First-principles data

At the LDA level, BaSi (Cmcm) (on the lattice of BaGe) (remark: doubtful) shows a mean Fermi velocity of 2.779 10⁵ m/s.
According to PBEsol, IrO2 (Pa-3) (-1% biaxial strain in the (111) plane) (remark: doubtful) has a density of states within about 0.4 eV of the Fermi level of 0.601 states/eV per atom.
At the PBEsol level, CaCuSe2 (P4/mmm) shows a lowest optical phonon at the zone centre (negative if imaginary) of -53.17 cm⁻¹.
At the PBE level, a sheet of Al6Se5S shows an ionization energy of 5.9 eV.
In experiments on ZrN (Fm-3m), the volume is 11.99 Å³/atom (diffraction). At the PBE+rVV10L level, ZrN (P6_3/mmc) shows a volume of 12 Å³/atom.
At the PBEsol level, YZrPt4 (F-43m) (at 15 GPa) shows a volume of 17 Å³/atom.
According to LAK, La2TiFeO6 (Fm-3m) has a net moment of 0.4 μB/atom.
At the PBE level, SiO2 (P6_422) (-3.6% biaxial strain in the (11-20) plane, other dimensions held) (remark: doubtful) shows a hole mass (harmonic mean over directions) of 2.305 m_e.
When unstrained La (Fm-3m) is measured, the band gap is 0 eV (a metal, no gap). According to PBE, hexagonal close-packed La (+2% biaxial strain in the (0001) plane) has a calculated band gap of 0.0 eV.
At the MACE-MPA-0 (machine-learned potential) level, NbW (Cmmm) shows an energy of formation of 0.0 eV/atom.
At the PBE level, CoZnO2 (Cm) shows a calculated band gap of 0.0 eV.
At the PBE level, inverse Heusler Mn2CoAl (F-43m) (on the lattice of Mn2CoSi) (remark: doubtful) shows a mean distance to the nearest neighbour of 2.432 Å and a mean distance from the Al site to its 8 nearest neighbours of 2.432 Å.
As measured, unstrained BaTiO3 (P4mm) has a static permittivity of 1700 (ceramic, 298 K). According to PBEsol, tetragonal perovskite BaTiO3 (on the lattice of PbTiO3) has a static permittivity of 61.
According to r2SCANh, Ba2TiSnO6 (P4/mmm) (+2% biaxial strain in the (001) plane, other dimensions held) has a calculated smallest direct gap of 3.177 eV.
At the PBEsol level, SiSe2 (P3_121) (+1% biaxial strain in the (0001) plane) shows a calculated smallest direct gap of 1.668 eV.
At the r2SCAN+SOC level, Sn2STe (Pm) (on the lattice of Ge2STe) shows a density of states within about 0.2 eV of the Fermi level of 0.162 states/eV per atom.
At the rev-vdW-DF2 level, MgSnO2 (P4mm) shows a volume of 18 Å³/atom.
At the optB88-vdW level, HfV4C3 (P63/mmc) (+2% uniaxial strain along [0001], other dimensions held) shows a density of states within about 0.4 eV of the Fermi level of 0.723 states/eV per atom.
According to PW91, Hf3Zr2C2N3 (R3m) (+1.6% biaxial strain in the (0001) plane) has a volume of 13 Å³/atom.
According to MACE-MPA-0 (machine-learned potential), CdMg4S5 (R3m) has an energy of formation of -1.3 eV/atom.
According to AM05, Hf2VNb3N6 (P3m1) has a density of states within about 0.4 eV of the Fermi level of 0.500 states/eV per atom.
Experimentally, Sb2Te3 (R-3m) at ambient pressure has a bulk modulus of 40 GPa (equation of state with B' = 4.0). At the SevenNet-0+D3(BJ) (machine-learned potential) level, Sb2Te3 (R-3m) (at 4.5 GPa) shows a bulk modulus of 73 GPa.
At the PBEsol level, TiN (+3% uniaxial strain along [001]) shows a lowest optical phonon at the zone centre (negative if imaginary) of 444.5 cm⁻¹.
According to LDA, Zr3Tl (Pm-3n) has a density of states within about 0.2 eV of the Fermi level of 0.955 states/eV per atom.